Calculations on the gas-phase ligand exchange Pt(MeCp)(CH3)3 + AlH(CH3)2 → PtH(MeCp)(CH3)2 + Al(CH3)3 with r2SCAN-D4//ωB97X-D3(BJ) (remark: not checked against measurements) yield an enthalpy of the singlet transition state for step 1 of 2 relative to the separated reactants at 298 K of 21.0 kJ/mol. With transition-state theory on r2SCAN+rVV10, we obtain for the reaction O-H* + HfCpCl3 → O-HfCl3* + CpH (HfCpCl3 = trichloro(cyclopentadienyl)hafnium) on amorphous Al₂O₃ with 7.2 OH/nm² (1.11 nm² cell, gas at 10 Pa) (remark: this method missed its lab check on sticking probabilities; a higher saddle may lie on the way; includes a surface proton's move; one patch of a glass that a learned potential made; other bonds change too; the slab has a lower form; with estimated vibrations) a log10 of the pre-exponential factor for the reaction from the adsorbed state in s⁻¹ at 250 °C of 11.8 and a log10 of the rate constant from the adsorbed state in s⁻¹ at 250 °C of 2.1. Calculations on the reaction PtCl2(CO)2(g) + 2 SiH3CH3(g) → PtSi(s) + SiCl2(g) + 2 CO(g) + 3 H2(g) + 2 CH3(g) with ωB97M-V with measured sublimation enthalpies and rev-vdW-DF2's formation energy of the solid (remark: this method missed its lab check) yield an enthalpy change of the reaction at 298 K of 2.58 eV. With optB86b-vdW on r2SCAN geometries, we obtain for solute W atoms in hexagonal NbN in P6̄m2 (rich limits set by the pure elements or spontaneous vacancies, ignoring other compounds) (remark: the same calculation in r2SCAN missed its lab check) a Nb-rich equilibrium activation enthalpy of diffusion via V_Nb, with its most stable site as the zero of energy of 6.83 eV and an activation energy for Nb-vacancy-mediated diffusion at equilibrium under N-rich conditions, referenced to the most stable site of 4.16 eV. With DFT (r2SCAN), we obtain for hexagonal SrAu₅ in P6/mmm a unit-cell parameter a of 5.666 Å and a length of lattice vector c of 4.603 Å. Measurements on it find a = 5.627, c = 4.616 Å (diffraction). Calculations on a vacancy–H defect pair (V_Si–Hᵢ) in Si (charge -1, spin 1, about C3v symmetry, nucleus: Si with 3 Si at 2.34 to 2.37 Å, with the most spin, mean of 3 alike) with r2SCAN on HSE06 geometries (remark: the ground state is unsure; the isotropic part lacks core polarization) yield an isotropic hyperfine constant a(²⁹Si) of -233 MHz and an A_dip(²⁹Si) (A∥ = A_iso + 2A_dip) of -18.2 MHz. With optB86b-vdW on r2SCAN geometries, we obtain for Ag diffusing by the vacancy mechanism in orthorhombic NiSi in Pnma (on Ni's site, paired with a vacancy of Ni, axes b < a < c) (remark: not checked against measurements; an upper bound; activation energies built on it missed their lab check) a diffusion barrier along [010] of 2.55 eV, an upper limit on the migration energy for diffusion in all three dimensions of 2.60 eV and an energy of the highest solute–vacancy exchange transition state above the lowest-energy solute–vacancy pair of 1.12 eV. With RPBE, we obtain for Ir_5 on clean ZrN(100) (lowest form found, unreacted with the surface) (remark: the same calculation in r2SCAN+rVV10 missed its lab check; the program warned about an electronic state) an energy gain per atom on clustering of isolated adatoms (positive if clustering is favorable) of 0.70 eV, an E_(N−1) + E_1 − E_N (adsorbed clusters and isolated adatom) of 0.72 eV, a formation energy per metal atom (reference: bulk metal) of 1.00 eV, a binding energy per atom relative to free atoms (positive = bound) of 5.53 eV and an E_3 + E_2 − E_N (adsorbed clusters, N the total number of atoms) of 1.24 eV. With HSE06 on r2SCAN geometries, we obtain for an extra Ru atom in amorphous SiOₓ with x = 1.5 (charge -1, Fermi level at mid-gap, mean over cells' lowest sites) (remark: not checked against measurements; the glass is a bond-switching model) a solution energy relative to a free Ru atom of -3.08 eV. With transition-state theory on ωB97M-V//r2SCAN+rVV10, we obtain for the reaction O-Hf(NEtMe)3* + H2O → O-Hf(NEtMe)2(OH)* + HNEtMe (co-reactant's ligand exchange; following O-H* + Hf(NEtMe)4 → O-Hf(NEtMe)3* + HNEtMe; the grafted Hf is bonded to two O and one OH of the surface) on hydroxylated monoclinic HfO₂(001) surface with a bridging OH density of 7.6 nm⁻² (1.06 nm² cell) (remark: r2SCAN+rVV10 missed its lab check on barriers; a higher saddle may lie on the way; the barrier may be largely the molecule's release from another site) a log10 of the rate constant in s⁻¹ from the adsorbed state at 400 °C of 6.3. With PBE0-D3(BJ)/SMD//B3LYP-D4, we obtain for aqueous-phase scission of the silicon–germanium bond in Si(GeH₃)₂F-GeH₃ (a molecular model for SiGe) by the HF₂⁻ ion (3 further explicit waters, etchant at 1 mol/L, associative path) (remark: this method missed its lab check; rough, as its top isn't a saddle; ωB97M-V's barriers for Ge and SiGe are far above those from measured etch rates) a Gibbs free energy barrier at 25 °C (largest rise from the reactants or any preceding minimum) of 75.5 kJ/mol and a per-bond log10 TST rate (rate in s⁻¹) for 1 M etchant at T = 25 °C of -0.4. With ωB97M-V//PBE0-D3(BJ), we obtain for the gas-phase reaction VI → V + I (remark: a ground state's spin is unsure) a bond strength as the dissociation enthalpy at T = 298 K of 279.3 kJ/mol, a ΔG (298 K, 1 bar) of 253 kJ/mol, a ΔG (500 K, 1 bar) of 234 kJ/mol and a ΔG (700 K, 1 bar) of 215 kJ/mol. With harmonic transition-state theory on r2SCAN+rVV10//rev-vdW-DF2, we obtain for the elementary step N₂H₄* → NH₂NH* + H* on CH₂CHCH₂-covered Rh(111) with 3.0 preadsorbed CH₂CHCH₂ per nm² (supercell area of 1.01 nm²) (remark: the same calculation in rev-vdW-DF2 missed its lab check on clean surfaces' barriers; any barrier to entering the layer is left out; the slab's lower magnetic state isn't used) a log10(s_r) at 300 °C, with s_r the reactive sticking coefficient without blocking by the layer of 0.0. Calculations on the gas-phase reaction TiCl4 + SiH4 → TiHCl3 + SiH3Cl with PBE0-D3(BJ) yield a magnitude of the imaginary frequency at the transition state of 224 cm^-1, an interatomic distance between silicon and hydrogen in the transition state, for the bond that breaks of 1.673 Å, an interatomic distance between titanium and chlorine in the transition state, for the bond that breaks of 2.387 Å, a forming Ti-H bond length in the transition state of 1.790 Å and a forming Cl-Si bond length in the transition state of 2.338 Å. Calculations on an interstitial O2 molecule in amorphous In-Ga-Zn oxide (In:Ga:Zn = 1:1:2) (at a site beside a void where it rests at charge 0 as a triplet O2 molecule, with O bonded to no metal, and O bonded to no metal) with HSE06 (relaxed in HSE06) (remark: a learned potential made the glass; not checked against measurements, and a related check on crystals missed; one site in one model) yield an effective correlation energy U of 0.49 eV. Calculations on an isolated pair of neutral Ga and Pd atoms (lowest electronic state found, the interaction energy over the bare nuclei's repulsion) with scalar-relativistic r2SCAN (remark: not checked against measurements) yield a screening function at an interatomic distance of 1.3 Å of 0.00228, a screening function at an interatomic distance of 1.4 Å of 0.00144, a screening function at an interatomic distance of 1.5 Å of 0.000858, a screening function at an interatomic distance of 1.6 Å of 0.000454, a screening function at an interatomic distance of 1.8 Å of -1.61e-05 and a screening function at an interatomic distance of 2 Å of -0.000230.